DFT results

1. InGaPSb [P3m1]: PBE VRH shear modulus G 25.51 GPa, VRH-averaged elastic modulus E 65.27 GPa, elastic stiffness coefficient c11 83.12 GPa, elastic stiffness coefficient c12 34.62 GPa, elastic stiffness coefficient c13 24.70 GPa, elastic stiffness coefficient c33 110.0 GPa
2. LaScO3 [P3m1, No. 156]: GW (G0W0 from PBE) calculated lowest direct bandgap 5.495 eV; vs experiment: LaScO3 (Pnma): band gap = 6.0 eV (onset of optical conductivity)